Relaxed structures from a DFT study of Mn on B's site in BN (F-43m)

They can include metastable forms and reference structures, such as a clean host or a free molecule. Learned potentials proposed many of the starting structures, and made any amorphous part.

A periodic cell (B63MnN64, charge +2, atomic moments summing to 1.9 μB), relaxed in r2SCAN with forces of up to 0.18 eV/Å left:
128
Lattice="-7.2194 0 7.2194 0 7.2194 7.2194 -7.2194 7.2194 0" pbc="T T T"
B -1.85 1.849 0.018
B -3.61 3.609 0.008
B -5.369 5.369 0.018
Mn -7.219 7.219 0.026
B -3.619 1.812 1.812
B -5.407 3.6 1.812
B -1.812 3.618 1.812
B -3.6 5.406 1.812
B -1.854 0.02 1.851
B -0.019 1.854 1.852
B -7.2 5.364 1.852
B -5.365 7.199 1.851
N -2.708 2.708 2.707
N -4.511 4.51 2.707
N -6.316 6.315 2.71
N -8.123 8.122 2.71
B -3.611 0.01 3.611
B -5.407 1.812 3.6
B -1.812 1.812 3.619
B -7.209 3.608 3.611
B -3.61 3.609 3.61
B -0.01 3.61 3.611
B -9.024 5.413 3.623
B -5.407 5.406 3.619
B -1.812 5.407 3.6
B -7.219 7.219 3.623
B -3.608 7.208 3.611
B -5.414 9.024 3.623
N -4.511 2.708 4.509
N -6.315 4.511 4.511
N -2.708 4.511 4.51
N -8.121 6.317 4.512
N -4.512 6.315 4.511
N -9.926 8.123 4.511
N -6.317 8.121 4.512
N -8.123 9.926 4.511
B -5.372 0.022 5.369
B -7.198 1.848 5.369
B -3.6 1.812 5.407
B -9.024 3.619 5.416
B -5.407 3.618 5.407
B -1.812 3.6 5.407
B -10.819 5.414 5.416
B -7.217 5.416 5.417
B -3.619 5.407 5.407
B -0.021 5.371 5.369
B -9.021 7.221 5.417
B -5.417 7.216 5.418
B -1.848 7.197 5.37
B -7.222 9.021 5.418
B -3.619 9.024 5.416
B -5.415 10.818 5.416
N -6.315 2.711 6.314
N -8.121 4.513 6.316
N -4.512 4.511 6.314
N -9.925 6.317 6.316
N -6.317 6.317 6.316
N -2.712 6.314 6.313
N -11.726 8.123 6.313
N -8.122 8.121 6.316
N -4.513 8.121 6.316
N -9.926 9.926 6.314
N -6.317 9.925 6.316
N -8.124 11.726 6.314
B -5.367 1.851 7.196
B -7.219 3.623 7.219
B -3.61 3.609 7.207
B -9.022 5.417 7.222
B -5.417 5.416 7.217
B -1.852 5.367 7.196
B -10.816 7.219 7.219
B -7.219 7.219 7.22
B -3.623 7.218 7.219
B -9.022 9.021 7.218
B -5.417 9.021 7.222
B -7.22 10.815 7.219
N -8.123 2.711 8.121
N -9.926 4.511 8.122
N -6.317 4.512 8.12
N -11.726 6.315 8.122
N -8.121 6.317 8.12
N -4.513 6.316 8.12
N -9.925 8.121 8.12
N -6.317 8.121 8.121
N -2.712 8.123 8.121
N -11.717 9.94 8.126
N -8.122 9.925 8.12
N -4.512 9.926 8.122
N -9.941 11.716 8.125
N -6.316 11.726 8.121
N -13.428 8.228 8.22
N -8.23 13.43 8.22
B -5.414 3.622 9.026
B -7.221 5.417 9.022
B -3.622 5.414 9.026
B -9.022 7.216 9.022
B -5.417 7.221 9.022
B -10.816 9.024 9.026
B -7.217 9.021 9.022
B -9.024 10.816 9.026
N -8.123 4.512 9.925
N -9.926 6.315 9.925
N -6.317 6.317 9.924
N -11.717 8.124 9.94
N -8.121 8.121 9.924
N -4.512 8.123 9.925
N -13.534 9.94 9.939
N -9.926 9.926 9.927
N -6.315 9.926 9.925
N -11.731 11.731 9.927
N -8.124 11.716 9.94
N -9.941 13.533 9.94
B -5.415 5.414 10.819
B -7.219 7.219 10.815
B -9.024 9.023 10.819
B -10.829 10.828 10.831
N -8.124 6.314 11.724
N -9.937 8.124 11.72
N -6.315 8.123 11.724
N -11.731 9.926 11.732
N -8.124 9.936 11.72
N -13.534 11.721 11.72
N -9.927 11.731 11.732
N -11.721 13.533 11.72
N -8.209 8.206 13.44
N -13.449 13.45 13.44
N -9.936 9.936 13.534
N -11.721 11.721 13.534

A periodic cell (B63MnN64), relaxed in r2SCAN with forces of up to 0.23 eV/Å left:
128
Lattice="-7.2194 0 7.2194 0 7.2194 7.2194 -7.2194 7.2194 0" pbc="T T T"
Mn -7.22 7.218 0.009
B -3.612 1.806 1.806
B -1.805 3.61 1.806
B -3.608 5.412 1.806
N -2.707 2.706 2.707
N -4.513 4.511 2.706
N -6.317 6.318 2.707
N -8.121 8.12 2.707
B -7.221 3.609 3.611
B -3.61 3.61 3.61
B 0.001 3.61 3.61
B -9.029 5.41 3.617
B -5.415 5.413 3.612
B -1.805 5.414 3.609
B -7.219 7.219 3.61
B -3.608 7.22 3.611
B -9.024 9.024 3.612
B -5.41 9.027 3.616
N -4.512 2.707 4.511
N -6.316 4.512 4.512
N -2.706 4.511 4.512
N -8.122 6.316 4.51
N -4.514 6.317 4.511
N -9.927 8.122 4.511
N -6.316 8.123 4.511
N -8.121 9.925 4.511
B -9.028 3.615 5.412
B -5.414 3.611 5.416
B -10.822 5.41 5.412
B -7.219 5.414 5.415
B -3.612 5.414 5.413
B -9.024 7.219 5.414
B -5.415 7.219 5.416
B -10.827 9.024 5.415
B -7.22 9.023 5.417
B -3.616 9.028 5.412
B -9.022 10.826 5.415
B -5.41 10.823 5.412
N -6.317 2.707 6.317
N -8.122 4.511 6.315
N -4.512 4.513 6.314
N -9.927 6.317 6.316
N -6.316 6.316 6.316
N -2.709 6.316 6.316
N -11.731 8.121 6.315
N -8.123 8.12 6.317
N -4.512 8.122 6.316
N -9.926 9.927 6.314
N -6.316 9.926 6.314
N -8.12 11.73 6.317
B -7.219 3.608 7.22
B -9.024 5.414 7.22
B -5.414 5.413 7.221
B -10.831 7.22 7.22
B -7.219 7.218 7.22
B -3.608 7.219 7.22
B -9.024 9.024 7.22
B -5.416 9.023 7.22
B -12.603 9.053 7.235
B -10.829 10.828 7.221
B -7.22 10.828 7.22
B -9.054 12.604 7.234
N -8.121 2.708 8.12
N -9.925 4.511 8.121
N -6.317 4.511 8.121
N -11.73 6.316 8.121
N -8.122 6.317 8.12
N -4.511 6.316 8.121
N -9.926 8.121 8.121
N -6.317 8.12 8.121
N -2.71 8.122 8.12
N -11.71 9.947 8.124
N -8.123 9.926 8.122
N -4.513 9.926 8.12
N -9.948 11.711 8.123
N -6.318 11.73 8.119
N -13.415 8.244 8.243
N -8.242 13.413 8.244
B -7.22 5.414 9.024
B -9.024 7.219 9.025
B -5.414 7.218 9.025
B -10.822 9.026 9.029
B -7.219 9.024 9.025
B -12.63 10.835 9.029
B -9.028 10.822 9.029
B -5.415 10.827 9.024
B -10.836 12.629 9.03
B -12.602 7.235 9.056
B -14.423 9.056 9.057
B -7.235 12.601 9.058
B -9.055 14.423 9.055
N -8.123 4.513 9.925
N -9.926 6.315 9.924
N -6.317 6.316 9.925
N -11.71 8.122 9.947
N -8.121 8.122 9.925
N -4.512 8.122 9.925
N -13.535 9.947 9.947
N -9.927 9.926 9.925
N -6.316 9.926 9.925
N -11.732 11.73 9.927
N -8.124 11.71 9.947
N -9.947 13.535 9.945
B -7.219 7.219 10.831
B -9.028 9.027 10.823
B -5.415 9.023 10.828
B -10.829 10.828 10.83
B -12.63 12.63 10.823
B -10.829 14.436 10.83
N -8.121 6.317 11.729
N -9.946 8.124 11.711
N -6.317 8.121 11.73
N -11.732 9.926 11.731
N -8.125 9.947 11.71
N -13.534 11.711 11.71
N -9.927 11.73 11.731
N -11.711 13.533 11.711
B -9.055 7.235 12.605
B -7.237 9.055 12.604
B -14.422 12.602 12.603
B -12.604 14.421 12.605
N -8.242 8.242 13.414
N -13.417 13.415 13.415
N -9.947 9.946 13.535
N -11.711 11.711 13.534
B -9.055 9.055 14.421
B -10.829 10.829 14.437
B -12.601 12.602 14.42

A periodic cell (B63MnN64, atomic moments summing to 1.8 μB), relaxed in r2SCAN with forces of up to 0.20 eV/Å left:
128
Lattice="-7.2194 0 7.2194 0 7.2194 7.2194 -7.2194 7.2194 0" pbc="T T T"
B -3.61 3.609 -0.001
B -3.616 1.805 1.812
B -5.414 3.604 1.812
B -1.805 3.614 1.812
B -3.603 5.413 1.812
N -2.708 2.708 2.711
N -4.511 4.511 2.711
N -6.318 6.319 2.705
N -8.121 8.119 2.705
B -5.417 1.802 3.622
B -7.223 3.614 3.608
B -3.61 3.609 3.614
B -9.025 5.414 3.613
B -5.416 5.415 3.611
B -1.802 5.417 3.622
B -10.824 7.216 3.608
B -7.219 7.218 3.608
B -3.615 7.222 3.608
B -9.023 9.023 3.611
B -5.413 9.024 3.613
B -7.216 10.824 3.608
N -4.512 2.706 4.517
N -6.317 4.513 4.512
N -2.707 4.512 4.517
N -8.121 6.317 4.511
N -4.515 6.316 4.511
N -9.923 8.121 4.511
N -6.317 8.121 4.511
N -8.122 9.924 4.512
B -9.033 3.621 5.414
B -5.416 3.612 5.416
B -10.816 5.405 5.414
B -7.219 5.415 5.416
B -3.614 5.415 5.416
B -9.023 7.218 5.416
B -5.416 7.219 5.416
B -10.825 9.022 5.416
B -7.219 9.023 5.416
B -3.623 9.032 5.414
B -9.022 10.826 5.416
B -5.405 10.816 5.414
N -6.321 2.712 6.321
N -8.123 4.515 6.317
N -4.514 4.513 6.316
N -9.923 6.315 6.317
N -6.318 6.318 6.317
N -2.715 6.32 6.319
N -11.724 8.117 6.319
N -8.12 8.12 6.317
N -4.516 8.123 6.317
N -9.924 9.925 6.316
N -6.316 9.923 6.317
N -8.117 11.726 6.321
B -7.223 3.614 7.225
B -3.61 3.609 7.22
B -9.024 5.414 7.225
B -5.416 5.415 7.221
B -10.824 7.214 7.225
B -7.219 7.219 7.223
B -3.615 7.223 7.225
B -12.608 9.049 7.234
B -9.023 9.022 7.221
B -5.415 9.024 7.225
B -7.215 10.824 7.225
B -9.05 12.608 7.234
N -8.127 2.716 8.121
N -9.925 4.512 8.127
N -6.318 4.515 8.123
N -11.72 6.311 8.124
N -8.121 6.317 8.124
N -4.516 6.317 8.123
N -9.923 8.12 8.123
N -6.318 8.12 8.124
N -2.719 8.127 8.124
N -11.714 9.943 8.121
N -8.121 9.922 8.123
N -4.513 9.925 8.127
N -9.944 11.714 8.121
N -6.311 11.722 8.122
N -13.434 8.214 8.218
N -8.224 13.443 8.218
B -5.413 3.615 9.026
B -7.221 5.415 9.03
B -3.616 5.413 9.026
B -12.611 7.228 9.044
B -9.023 7.218 9.03
B -5.416 7.22 9.03
B -14.43 9.042 9.04
B -10.822 9.024 9.026
B -7.218 9.023 9.03
B -9.025 10.823 9.026
B -7.228 12.615 9.04
B -9.047 14.43 9.045
N -8.123 4.516 9.933
N -9.922 6.316 9.933
N -6.318 6.317 9.929
N -11.717 8.12 9.937
N -8.121 8.121 9.93
N -4.516 8.122 9.933
N -13.537 9.938 9.935
N -9.927 9.927 9.922
N -6.316 9.922 9.933
N -11.731 11.73 9.922
N -8.121 11.718 9.935
N -9.941 13.537 9.937
B -7.219 7.219 10.838
B -9.03 9.029 10.821
B -10.829 10.829 10.826
B -12.628 12.628 10.821
N -8.115 6.326 11.748
N -9.955 8.128 11.705
N -6.324 8.112 11.748
N -11.733 9.925 11.725
N -8.129 9.952 11.707
N -13.529 11.705 11.707
N -9.925 11.732 11.725
N -11.703 13.529 11.705
B -9.073 7.25 12.611
B -7.251 9.066 12.615
B -14.407 12.591 12.614
B -12.585 14.407 12.61
N -8.3 8.292 13.423
N -13.358 13.365 13.423
N -9.961 9.959 13.537
N -11.697 11.697 13.537
Mn -7.219 7.219 14.324
B -9.075 9.073 14.427
B -12.583 12.584 14.427

A periodic cell (B63MnN64, atomic moments summing to 3.6 μB), relaxed in r2SCAN with forces of up to 0.23 eV/Å left:
128
Lattice="-7.2194 0 7.2194 0 7.2194 7.2194 -7.2194 7.2194 0" pbc="T T T"
Mn -7.219 7.219 0.002
B -3.606 1.804 1.805
B -1.808 3.614 1.806
B -3.613 5.414 1.805
B -9.047 7.207 1.844
B -5.391 7.231 1.844
N -2.707 2.707 2.708
N -4.512 4.511 2.707
N -6.316 6.315 2.718
N -8.122 8.123 2.718
B -7.219 3.609 3.61
B -3.61 3.609 3.612
B 0 3.609 3.61
B -9.026 5.409 3.62
B -5.411 5.413 3.618
B -10.829 7.217 3.61
B -7.219 7.219 3.619
B -3.609 7.22 3.611
B -9.027 9.025 3.618
B -5.412 9.029 3.619
N -4.513 2.706 4.513
N -6.314 4.513 4.514
N -2.706 4.512 4.512
N -8.123 6.316 4.514
N -4.509 6.316 4.516
N -9.93 8.121 4.515
N -6.316 8.122 4.514
N -8.124 9.925 4.514
B -3.615 1.803 5.417
B -9.028 3.618 5.41
B -5.413 3.613 5.416
B -7.219 5.415 5.418
B -3.605 5.415 5.416
B -9.027 7.219 5.418
B -5.412 7.219 5.418
B -7.22 9.022 5.418
B -9.025 10.825 5.416
B -5.411 10.819 5.409
N -6.319 2.713 6.316
N -8.123 4.514 6.315
N -4.508 4.514 6.317
N -9.93 6.317 6.316
N -6.315 6.317 6.317
N -2.695 6.322 6.32
N -11.744 8.116 6.32
N -8.123 8.12 6.318
N -4.509 8.122 6.316
N -9.93 9.924 6.317
N -6.316 9.923 6.315
N -8.119 11.725 6.316
B -5.398 1.836 7.234
B -7.221 3.615 7.221
B -9.027 5.415 7.22
B -5.412 5.416 7.221
B -10.835 7.217 7.221
B -7.219 7.218 7.221
B -3.603 7.22 7.221
B -9.027 9.022 7.221
B -5.412 9.022 7.221
B -10.829 10.829 7.221
B -7.218 10.823 7.221
B -9.04 12.602 7.234
N -8.123 2.716 8.121
N -9.929 4.515 8.121
N -6.316 4.514 8.121
N -11.74 6.318 8.117
N -8.123 6.317 8.12
N -4.508 6.317 8.121
N -9.93 8.12 8.12
N -6.316 8.12 8.12
N -2.699 8.119 8.117
N -11.716 9.944 8.126
N -8.123 9.923 8.121
N -4.509 9.923 8.121
N -9.942 11.713 8.126
N -6.316 11.722 8.121
N -13.433 8.262 8.279
N -8.226 13.395 8.28
B -5.414 3.618 9.031
B -7.22 5.415 9.024
B -9.026 7.219 9.024
B -5.413 7.219 9.024
B -10.824 9.025 9.029
B -7.218 9.022 9.024
B -9.025 10.819 9.031
B -5.412 10.823 9.025
B -10.834 12.631 9.029
B -14.432 9.066 9.068
B -7.225 12.591 9.069
N -8.125 4.514 9.924
N -9.929 6.316 9.923
N -6.316 6.316 9.922
N -11.712 8.124 9.948
N -8.123 8.122 9.922
N -4.509 8.121 9.922
N -9.929 9.926 9.924
N -6.314 9.924 9.924
N -11.73 11.73 9.924
N -9.945 13.533 9.947
N -13.538 9.953 9.952
N -8.121 11.704 9.952
B -9.025 5.415 10.826
B -5.412 5.408 10.82
B -7.219 7.219 10.824
B -9.027 9.03 10.82
B -5.413 9.022 10.826
B -10.829 10.829 10.829
N -8.121 6.317 11.722
N -9.948 8.126 11.705
N -6.317 8.121 11.722
N -11.73 9.926 11.729
N -8.122 9.956 11.7
N -13.536 11.701 11.7
N -9.928 11.731 11.729
N -11.71 13.531 11.705
B -9.045 7.244 12.596
B -10.834 9.029 12.63
B -7.239 9.064 12.591
B -14.42 12.593 12.591
B -10.823 12.628 12.631
B -12.613 14.413 12.596
N -8.251 8.285 13.377
N -13.408 13.372 13.377
N -9.95 9.952 13.531
N -11.708 11.704 13.531
B -9.048 9.061 14.415
B -10.829 10.828 14.436
B -12.61 12.595 14.414

A periodic cell (B63MnN64, charge -2, atomic moments summing to 3.6 μB), relaxed in r2SCAN with forces of up to 0.51 eV/Å left:
128
Lattice="-7.2194 0 7.2194 0 7.2194 7.2194 -7.2194 7.2194 0" pbc="T T T"
N -2.707 2.706 2.708
N -4.513 4.513 2.708
N -6.318 6.318 2.718
N -8.12 8.119 2.718
B -3.61 3.609 3.615
B -5.42 5.419 3.611
B -7.219 7.218 3.607
B -9.019 9.018 3.611
N -4.512 2.706 4.516
N -6.318 4.513 4.514
N -2.707 4.512 4.516
N -8.124 6.315 4.513
N -4.514 6.317 4.514
N -9.925 8.121 4.514
N -6.315 8.123 4.513
N -8.121 9.924 4.514
B -5.42 3.609 5.425
B -7.222 5.413 5.415
B -3.609 5.419 5.425
B -9.026 7.217 5.415
B -5.413 7.221 5.415
B -10.83 9.018 5.425
B -7.217 9.025 5.415
B -9.019 10.829 5.425
N -6.319 2.716 6.321
N -8.124 4.513 6.316
N -4.513 4.513 6.318
N -9.925 6.314 6.316
N -6.318 6.317 6.318
N -2.715 6.318 6.321
N -11.724 8.118 6.321
N -8.121 8.12 6.318
N -4.514 8.124 6.317
N -9.925 9.925 6.317
N -6.315 9.924 6.316
N -8.119 11.722 6.321
B -7.219 3.604 7.223
B -9.026 5.412 7.22
B -5.412 5.412 7.223
B -10.834 7.219 7.223
B -7.219 7.219 7.222
B -3.604 7.218 7.223
B -9.027 9.026 7.223
B -5.413 9.026 7.22
B -10.829 10.828 7.231
B -7.219 10.834 7.223
B -12.637 9.021 7.255
B -9.021 12.635 7.255
N -8.122 2.711 8.119
N -9.925 4.512 8.123
N -6.316 4.514 8.123
N -11.727 6.316 8.119
N -8.121 6.317 8.122
N -4.514 6.316 8.123
N -9.924 8.121 8.123
N -6.318 8.121 8.122
N -2.712 8.121 8.12
N -8.122 9.924 8.123
N -4.513 9.925 8.123
N -11.707 9.951 8.123
N -9.951 11.706 8.123
N -6.316 11.727 8.119
N -13.395 8.263 8.29
N -8.264 13.394 8.291
B -9.019 3.606 9.022
B -10.832 5.42 9.021
B -7.218 5.411 9.028
B -12.633 7.248 9.041
B -9.027 7.22 9.029
B -5.412 7.218 9.028
B -14.41 9.024 9.041
B -10.829 9.029 9.03
B -7.221 9.026 9.029
B -3.606 9.018 9.022
B -12.629 10.828 9.03
B -9.029 10.828 9.03
B -5.42 10.832 9.022
B -10.829 12.628 9.03
B -7.248 12.633 9.042
B -9.025 14.409 9.042
N -8.123 4.512 9.926
N -9.926 6.315 9.926
N -6.315 6.315 9.926
N -8.123 8.122 9.926
N -4.513 8.123 9.925
N -9.928 9.927 9.924
N -6.315 9.925 9.926
N -11.73 11.73 9.925
N -11.704 8.123 9.951
N -13.535 9.953 9.951
N -8.124 11.704 9.951
N -9.954 13.534 9.951
B -9.02 5.418 10.835
B -10.832 7.227 10.829
B -7.219 7.219 10.838
B -12.629 9.028 10.829
B -9.031 9.031 10.827
B -5.419 9.019 10.835
B -14.43 10.825 10.828
B -10.829 10.829 10.828
B -7.228 10.832 10.828
B -12.627 12.626 10.827
B -9.029 12.629 10.829
B -10.826 14.43 10.828
N -8.12 6.318 11.726
N -9.959 8.124 11.699
N -6.318 8.119 11.726
N -11.731 9.927 11.728
N -8.124 9.959 11.699
N -13.534 11.697 11.699
N -9.927 11.731 11.728
N -11.698 13.533 11.699
B -9.047 7.247 12.622
B -10.834 9.03 12.628
B -7.247 9.045 12.624
B -12.627 10.824 12.628
B -9.031 10.833 12.628
B -14.41 12.611 12.623
B -10.824 12.627 12.628
B -12.611 14.41 12.622
N -8.313 8.313 13.356
N -13.345 13.344 13.356
N -9.96 9.959 13.533
N -11.698 11.697 13.533
Mn -7.219 7.218 14.325
B -9.048 9.047 14.409
B -10.829 10.828 14.431
B -12.61 12.61 14.409

A periodic cell (B63MnN64, charge -4, atomic moments summing to 2.7 μB), relaxed in r2SCAN with forces of up to 0.53 eV/Å left:
128
Lattice="-7.2194 0 7.2194 0 7.2194 7.2194 -7.2194 7.2194 0" pbc="T T T"
N -2.706 2.705 2.706
N -4.514 4.513 2.705
N -6.318 6.319 2.719
N -8.12 8.12 2.719
B -3.61 3.609 3.61
B -5.423 5.422 3.608
B -7.219 7.219 3.607
B -9.015 9.015 3.609
N -4.513 2.706 4.512
N -6.317 4.512 4.511
N -2.706 4.512 4.512
N -8.124 6.314 4.514
N -4.514 6.317 4.511
N -9.926 8.121 4.511
N -6.315 8.123 4.513
N -8.121 9.925 4.511
B -5.421 3.608 5.428
B -7.221 5.41 5.412
B -3.609 5.42 5.427
B -9.028 7.218 5.412
B -5.411 7.221 5.412
B -10.83 9.017 5.428
B -7.218 9.027 5.412
B -9.017 10.829 5.427
N -6.318 2.722 6.317
N -8.123 4.515 6.315
N -4.511 4.511 6.316
N -9.923 6.315 6.315
N -6.317 6.317 6.317
N -2.723 6.317 6.317
N -11.716 8.121 6.317
N -8.122 8.12 6.318
N -4.515 8.123 6.315
N -9.927 9.927 6.316
N -6.316 9.923 6.314
N -8.12 11.715 6.318
B -7.219 3.605 7.22
B -9.028 5.41 7.218
B -5.408 5.408 7.222
B -10.833 7.219 7.221
B -7.219 7.218 7.22
B -3.606 7.219 7.22
B -12.645 9.012 7.243
B -9.03 9.03 7.222
B -5.411 9.027 7.218
B -10.829 10.829 7.232
B -7.22 10.832 7.221
B -9.012 12.645 7.243
N -8.12 2.718 8.119
N -9.926 4.512 8.121
N -6.316 4.515 8.123
N -11.72 6.317 8.119
N -8.121 6.317 8.12
N -4.514 6.315 8.123
N -9.923 8.122 8.123
N -6.317 8.121 8.12
N -2.719 8.12 8.119
N -8.123 9.923 8.123
N -4.512 9.926 8.121
N -11.707 9.951 8.124
N -9.951 11.707 8.124
N -6.318 11.72 8.119
N -13.381 8.278 8.295
N -8.278 13.379 8.294
B -9.016 3.607 9.02
B -10.831 5.422 9.02
B -7.218 5.409 9.031
B -12.643 7.24 9.023
B -9.029 7.22 9.032
B -5.409 7.217 9.031
B -14.418 9.014 9.024
B -10.831 9.03 9.032
B -7.221 9.029 9.031
B -3.608 9.015 9.02
B -12.628 10.827 9.032
B -9.031 10.83 9.033
B -5.423 10.83 9.02
B -10.827 12.626 9.032
B -7.24 12.643 9.024
B -9.015 14.417 9.024
N -8.123 4.51 9.924
N -9.928 6.316 9.924
N -6.315 6.314 9.923
N -8.124 8.124 9.923
N -4.51 8.122 9.924
N -9.927 9.926 9.927
N -6.316 9.928 9.925
N -11.731 11.73 9.928
N -11.704 8.124 9.953
N -13.534 9.953 9.953
N -8.125 11.704 9.953
N -9.953 13.533 9.952
B -9.017 5.421 10.829
B -10.83 7.231 10.83
B -7.219 7.219 10.833
B -12.628 9.029 10.827
B -9.029 9.029 10.832
B -5.421 9.017 10.828
B -14.426 10.828 10.829
B -10.829 10.828 10.831
B -7.232 10.83 10.829
B -12.628 12.628 10.832
B -9.03 12.628 10.827
B -10.828 14.425 10.829
N -8.122 6.316 11.714
N -9.957 8.122 11.702
N -6.316 8.121 11.714
N -11.731 9.927 11.731
N -8.123 9.956 11.702
N -13.536 11.701 11.702
N -9.927 11.73 11.731
N -11.701 13.535 11.702
B -9.025 7.236 12.64
B -10.828 9.03 12.632
B -7.236 9.022 12.642
B -12.627 10.83 12.632
B -9.03 10.827 12.632
B -14.422 12.634 12.641
B -10.83 12.627 12.632
B -12.633 14.421 12.641
N -8.309 8.308 13.36
N -13.349 13.348 13.36
N -9.958 9.957 13.536
N -11.7 11.699 13.536
Mn -7.218 7.218 14.378
B -9.021 9.02 14.421
B -10.829 10.829 14.423
B -12.637 12.637 14.421

A periodic cell (B63MnN64, charge -3, atomic moments summing to 3.1 μB), relaxed in r2SCAN with forces of up to 0.48 eV/Å left:
128
Lattice="-7.2194 0 7.2194 0 7.2194 7.2194 -7.2194 7.2194 0" pbc="T T T"
N -2.706 2.705 2.707
N -4.514 4.513 2.707
N -6.319 6.319 2.72
N -8.12 8.118 2.72
B -3.61 3.609 3.614
B -5.423 5.422 3.613
B -7.219 7.219 3.609
B -9.016 9.015 3.613
N -4.512 2.707 4.514
N -6.317 4.512 4.513
N -2.707 4.511 4.514
N -8.124 6.314 4.514
N -4.513 6.317 4.513
N -9.926 8.121 4.513
N -6.315 8.123 4.514
N -8.121 9.925 4.513
B -5.42 3.608 5.423
B -7.222 5.412 5.411
B -3.607 5.42 5.422
B -9.027 7.217 5.411
B -5.412 7.221 5.411
B -10.831 9.017 5.422
B -7.217 9.026 5.411
B -9.018 10.83 5.423
N -6.318 2.717 6.319
N -8.123 4.514 6.316
N -4.512 4.512 6.316
N -9.923 6.316 6.316
N -6.317 6.317 6.318
N -2.715 6.318 6.319
N -11.723 8.119 6.319
N -8.121 8.12 6.318
N -4.515 8.123 6.317
N -9.926 9.925 6.316
N -6.316 9.924 6.316
N -8.12 11.721 6.319
B -7.221 3.604 7.225
B -9.028 5.411 7.222
B -5.41 5.41 7.226
B -10.834 7.218 7.225
B -7.219 7.219 7.223
B -3.605 7.22 7.225
B -9.029 9.028 7.225
B -5.412 9.027 7.222
B -10.829 10.829 7.234
B -7.218 10.834 7.225
B -12.635 9.025 7.257
B -9.024 12.631 7.258
N -8.121 2.716 8.118
N -9.926 4.512 8.123
N -6.316 4.514 8.123
N -11.723 6.317 8.119
N -8.121 6.317 8.121
N -4.515 6.316 8.123
N -9.924 8.122 8.123
N -6.318 8.121 8.122
N -2.716 8.12 8.119
N -8.123 9.923 8.123
N -4.512 9.926 8.122
N -11.705 9.951 8.124
N -9.953 11.706 8.125
N -6.317 11.722 8.119
N -13.387 8.276 8.289
N -8.272 13.38 8.291
B -9.017 3.607 9.018
B -10.831 5.421 9.017
B -7.219 5.41 9.028
B -12.643 7.243 9.025
B -9.029 7.219 9.028
B -5.41 7.218 9.028
B -14.417 9.016 9.025
B -10.83 9.028 9.029
B -7.22 9.028 9.028
B -3.608 9.017 9.017
B -12.629 10.827 9.03
B -9.029 10.829 9.031
B -5.422 10.83 9.017
B -10.829 12.628 9.03
B -7.241 12.641 9.026
B -9.015 14.415 9.026
N -8.123 4.512 9.926
N -9.927 6.315 9.926
N -6.315 6.315 9.925
N -8.123 8.123 9.925
N -4.512 8.122 9.926
N -9.928 9.927 9.927
N -6.315 9.926 9.927
N -11.731 11.73 9.927
N -11.704 8.123 9.952
N -13.535 9.953 9.952
N -8.123 11.704 9.953
N -9.954 13.534 9.951
B -9.019 5.42 10.837
B -10.832 7.23 10.831
B -7.219 7.219 10.839
B -12.629 9.029 10.829
B -9.03 9.031 10.832
B -5.42 9.018 10.836
B -14.428 10.825 10.83
B -10.829 10.829 10.833
B -7.231 10.832 10.83
B -12.627 12.626 10.832
B -9.029 12.628 10.829
B -10.826 14.427 10.83
N -8.121 6.318 11.723
N -9.959 8.125 11.701
N -6.317 8.12 11.723
N -11.731 9.926 11.729
N -8.124 9.959 11.7
N -13.534 11.698 11.699
N -9.927 11.731 11.73
N -11.699 13.532 11.701
B -9.041 7.247 12.621
B -10.831 9.032 12.63
B -7.245 9.04 12.625
B -12.626 10.827 12.629
B -9.032 10.83 12.63
B -14.412 12.616 12.623
B -10.826 12.625 12.63
B -12.617 14.411 12.622
N -8.305 8.31 13.354
N -13.352 13.347 13.352
N -9.958 9.957 13.537
N -11.699 11.7 13.536
Mn -7.219 7.216 14.353
B -9.024 9.025 14.421
B -10.829 10.829 14.428
B -12.634 12.632 14.421
